Calculations on GaTaF6 (P42/mcm) with DFT-HSE06 yield a theoretical Eg of 4.92 eV. Calculations on MgFe5O9 (P-1) with r2SCAN+U yield a ΔEf of -1.78 eV per atom. With DFT-HSE06, we obtain for 1T-SnSe2 (P-3m1) a theoretical direct gap Eg^dir of 1.84 eV and a theoretical band gap with SOC of 1.21 eV. When it is measured, the smallest direct gap is 1.62 eV (optical measurement) and the band gap is 1.21 eV (1T layered hexagonal (trigonal), 77.6 K, scanning tunneling spectroscopy). With DFT-r2SCAN, we obtain for the (210) surface of B2 RhAl (Pm-3m) an E_vac − EF of 4.26 eV. With DFT-r2SCAN, we obtain for Na4Pt4Cu3Ag (C2/m) a mean atomic volume of 16.9 Å³/atom. With r2SCAN+U, we obtain for FeAl(PO4)2 (C2) a ρ_calc of 2.50 g/cm^3 and an energy above the lowest-energy combination of other phases of 18 meV atom⁻¹. With DFT-r2SCAN, we obtain for the (112) surface of ScGa3O6 (Pna21) a surface energy γ of 1.38 J/m2. Calculations on the (001) MgCoSi surface (P4/nmm) (spin-unpolarized) with DFT-r2SCAN yield an E_vac − EF of 3.36 eV. With DFT-r2SCAN, we obtain for BaTiF6 (R-3m) a mean atomic volume of 14.3 Å³/atom. With DFT-HSE06, we obtain for Li2MgSiTe2Se2 (P1) a theoretical direct gap Eg^dir of 2.99 eV and a theoretical band gap with SOC of 2.90 eV. With r2SCAN+U, we obtain for LuNiO3 (P2_1/c) a ΔEf of -2.48 eV per atom. With DFT-r2SCAN, we obtain for Ni2Si3 (P6_3/mmc) a mean atomic volume of 12.8 Å³/atom. With DFT-r2SCAN, we obtain for Ag8CuV7F48 (C2/m) (remark: the magnetic order is undecided) a net magnetic moment μ of 0.00 μ_B/atom. With DFT-r2SCAN, we obtain for TiNbMo (I4mm) a net magnetic moment μ of 0.00 μ_B/atom. Calculations on the H interstitial in Co11Ga (P-3m1) with DFT-r2SCAN yield a single-atom hydrogen binding energy in the host of -0.04 eV, a relaxation volume of one H interstitial of 0.6 Å3, a net cell magnetic moment change ΔM for one added H atom of -1.21 Bohr magnetons and a loss of net moment upon insertion of a single hydrogen atom of 1.21 Bohr magnetons. Calculations on InAlAs2 (R3m) with HSE06 with spin-orbit coupling yield a theoretical Eg of 1.26 eV. With DFT-r2SCAN, we obtain for Pt8Ge (I4/mmm) a net magnetic moment μ of 0.00 μ_B/atom. Calculations on the (100) surface of Ca5Ga19Si (I4) with DFT-r2SCAN yield an E_vac − EF of 3.72 eV. With r2SCAN+rVV10, we obtain for Na3Ti8B18 (P-6m2) an energy above the lowest-energy combination of other phases of 45 meV atom⁻¹. With r2SCAN+rVV10, we obtain for CuHgZn14 (P-6m2) a theoretical Eg of 0.00 eV. Calculations on LiRuAl2 (P4/mmm) with DFT-r2SCAN yield a net magnetic moment μ of 0.00 μ_B/atom. With r2SCAN+U+rVV10, we obtain for Cu9O10 (C2/m) (remark: the magnetic order is undecided) a largest local moment of 0.62 Bohr magnetons, a μ0M of 0.00 T, an absolute spin polarisation at the Fermi level of 0.00 % and an energetic preference for ferromagnetism over the lowest-lying alternative ordering of -30 meV per magnetic atom. With an optimally tuned hybrid (PBE-based, with a spin-orbit correction), we obtain for RbAlTiO4 (P-1) a theoretical difference between the minimum direct gap and the fundamental gap with the optimally tuned hybrid functional of 0.00 eV. Calculations on Sc3ZrN4 (Pm-3m) with DFT-r2SCAN yield a ΔEf of -2.17 eV per atom. With r2SCAN+rVV10, we obtain for CsC5 (C2/m) a mean atomic volume of 13.2 Å³/atom. With DFT-PBEsol, we obtain for Y4Hf5N10 (R-3m) a rigidity modulus of 104 GPa and an E of 265 GPa. Calculations on Ba7CuFe8As16O44 (Pm) with r2SCAN+U yield a ΔEf of -1.88 eV per atom. Calculations on Ba2Sr2SiTe2 (I2_12_12_1) with r2SCAN+rVV10 yield a mean atomic volume of 36.4 Å³/atom. With DFT-r2SCAN, we obtain for the (110) surface of V4SiSb2 (I4/mcm) a surface energy γ of 1.15 J/m2. Calculations on TiGe2O6 (Pmn2_1) with DFT-r2SCAN yield a ΔEf of -2.31 eV per atom. With DFT-HSE06, we obtain for CaTi2O5 (P2_1) a ΔEf of -3.23 eV per atom. With r2SCAN+rVV10, we obtain for Y3SbS6 (R-3) a mean atomic volume of 25.3 Å³/atom.